DFT results

1. beta-lutetium pyrosilicate (110) surface, 15.9 Å thick film: HSE06 hybrid DFT calculated band gap 5.80 eV [experiment: bulk Lu2Si2O7 (C2/m): optical gap 7.15 eV (10 K, exciton peak in synchrotron VUV luminescence excitation)]
2. NbBi (110) surface in #109, 5.5 Å thick film: HSE06 hybrid DFT (remark: doubtful: the step to a band edge, which was taken from another method's bands, may not hold here) calculated band gap 0.00 eV
3. BiSbTe3 in R3m, sheet, 2 layers: HSE06 hybrid DFT calculated band gap 0.70 eV
4. Al6AgAu in #123: DFT (PBE) calculated band gap 0.00 eV
5. Fe3Pt, (111) film, about 11 Å thick: DFT (PBEsol) calculated band gap 0.00 eV
6. TiMo5 in #123: PW91 calculated band gap 0.00 eV
7. FeSi-type AuBe: DFT (PBEsol) calculated band gap 0.00 eV [experiment: band gap 0 eV (a metal, no gap)]
8. W3S4Se2 in #8, free-standing 2D crystal, thickness 1 layer: DFT (PBE) calculated band gap 1.84 eV
9. GaAl2As3 in Imm2: DFT (PBE) calculated band gap 1.44 eV
10. TiVO4 in #113: DFT (PBE) calculated band gap 0.00 eV
11. ordered Sr0.5Ca0.5CO3 in #26: TPSS calculated band gap 5.16 eV
12. CsRbCaZnBr6 in #216: HSE06@PBE calculated band gap 3.70 eV